Computed values

| Compound | Space group | System | Method | Remark | Result | measured |
|---|---|---|---|---|---|---|
| Co1 Ge1 Mg1 O4 | Imma | - | MACE-MPA-0 (machine-learned potential) | - | lowest ω_opt(Γ) (< 0 if imaginary) 115.9 1/cm | - |
| Ba1 Ca1 O6 V2 | P-6m2 | - | GGA-PBE | - | maximum local spin moment 0.204 μ_B | - |
| Eu2 S1 Te1 | P4/mmm | - | GGA-PBE | - | lattice parameter a 4.397 angstrom; c 6.231 angstrom; ρ_calc 6.390 g cm⁻³; average distance from each atom to its closest neighbor 3.109 angstrom; minimum first-shell distance around Te 3.109 angstrom; maximum first-shell Te–neighbour separation r_max 3.116 angstrom | - |
| Ba2 O6 Se1 Zn1 | Fm-3m | in the Ba₂ZnTeO₆ lattice | HSE | - | theoretical direct band gap 0.411 eV | - |
| C15 ZrMn2 | Fd-3m | - | revPBE | - | magnetic moment per atom 0.51 μ_B/atom | - |
| NiAs-type AuSn | - | - | GGA-PBE | - | mean atomic volume 24.1 Å³/atom | volume = 22.35 Å³/atom (diffraction) |
| Ag1 Pt1 Zr2 | P4/mmm | in the Zr₂PtCu lattice | RPBE | - | density of states N(E) averaged over approximately EF ± 0.2 eV 0.999 states/eV per atom; avg. Fermi velocity vF 3.902 10⁵ m/s | - |
| K2AgSbBr6 | Fm-3m | at 3 GPa | r²SCAN | - | mean atomic volume 31.4 Å³/atom | - |
| Pt2NCl | P-4m2 | - | HSE | - | theoretical electronic band gap 0.00 eV | - |
| CdHgTe2 | P-4m2 | - | GGA-PBEsol | - | formation energy per atom -0.27 eV/atom | - |
| NiPtSe2 | P-3m1 | - | GGA-PBEsol | - | density of states N(E) averaged over approximately EF ± 0.2 eV 0.671 states/eV per atom; avg. Fermi velocity vF 4.116 10⁵ m/s | - |
| wurtzite AlN | P63mc | - | PET-MAD-S 1.6 (machine-learned potential) | - | K0 193 GPa | bulk modulus = 209 GPa (wurtzite, ultrasonics) |
| Ge1 O4 Sn1 | Pmn2₁ | uniaxial strain ∥ [100]: +1% | rigid-ion Morse (force field) | - | mean atomic volume 10.7 Å³/atom | - |
| Ge8S2Se3Te3 | Pmm2 | - | GGA-PBE | - | mean atomic volume 24.6 Å³/atom | - |
| Co3 Ge2 Si1 Ti3 | P-6 | - | SevenNet-0 (machine-learned potential) | - | G_Hill 49.05 GPa; E_VRH 134.2 GPa; C11 215.3 GPa; C12 130.2 GPa; C13 152.2 GPa; C33 241.7 GPa | - |
| Hf1 O4 Si1 | Cmmm | - | HSE | - | theoretical direct band gap 3.562 eV | - |
| N4 Nb1 O4 Ta3 | Cm | +1% equibiaxial strain in (001) | r²SCAN | doubtful | direction-averaged hole mass mh (harmonic mean) 1.316 m_0 | - |
| Ni1 O1 | R-3m | - | SCAN | - | magnetic moment per atom 0.00 μ_B/atom | - |
| Ca1 O6 Pb1 Ti2 | P4/mmm | - | HSE | - | theoretical direct band gap 3.453 eV | - |
| Al2 Nb1 | I4/mmm | - | GGA-PBEsol | - | density of states N(E) averaged over approximately EF ± 0.2 eV 0.727 states/eV per atom; avg. Fermi velocity vF 4.444 10⁵ m/s | - |
| hcp Mn | P6₃/mmc | - | r²SCAN | - | lowest ω_opt(Γ) (< 0 if imaginary) -107.4 1/cm | - |
| Ga2 Nb1 | P6/mmm | - | optB86b-vdW | - | density of states N(E) averaged over approximately EF ± 0.2 eV 0.520 states/eV per atom; avg. Fermi velocity vF 4.464 10⁵ m/s | - |
| S4 Sn1 W1 | - | nanosheet | r²SCAN | doubtful | density of states N(E) averaged over approximately EF ± 0.2 eV 0.255 states/eV per atom | - |
| C4 Ge4 Si7 Sn1 | P3m1 | +1.6% equibiaxial strain in (0001) | GGA-PBEsol | - | lattice parameter a 3.586 angstrom; c 23.55 angstrom; ρ_calc 4.140 g cm⁻³; average distance from each atom to its closest neighbor 2.075 angstrom; minimum first-shell distance around Ge 2.289 angstrom; maximum first-shell Ge–neighbour separation r_max 2.387 angstrom | - |
| As1 Y1 | Fm-3m | in the YSb lattice | GGA-PBE | - | average distance from each atom to its closest neighbor 3.097 angstrom; average of the 6 shortest interatomic distances from the As site 3.097 angstrom | - |
| PdNiGeSi | Pm | - | r²SCAN | - | density of states N(E) averaged over approximately EF ± 0.2 eV 0.286 states/eV per atom | - |
| Al3 In1 Sb4 | Amm2 | uniaxial strain ∥ [001]: -1% | HSE06@PBE | - | theoretical direct band gap 1.391 eV | - |
| Lu4IrAuAg2 | R-3m | -2.4% uniaxial strain along [0001] | GGA-PBEsol | - | mean atomic volume 20.0 Å³/atom | - |
| B2 CaHg | - | - | RPBE | - | density of states N(E) averaged over approximately EF ± 0.2 eV 0.628 states/eV per atom; avg. Fermi velocity vF 7.365 10⁵ m/s | - |
| In2GaTlTe6 | P-6m2 | - | GGA-PBEsol | - | ρ_calc 6.208 g cm⁻³; average distance from each atom to its closest neighbor 2.862 angstrom; lattice parameter a 4.673 angstrom; c 17.95 angstrom; average of the 5 shortest interatomic distances from the Tl site 2.899 angstrom | - |
| V2HfCN2 | I4/mmm | - | PET-OMat-S (machine-learned potential) | - | formation energy per atom -0.94 eV/atom | - |
| PdPt3Ge4 | Pm | +0.75% biaxial strain in the (010) plane | GGA-PBE | - | mean atomic volume 16.9 Å³/atom | - |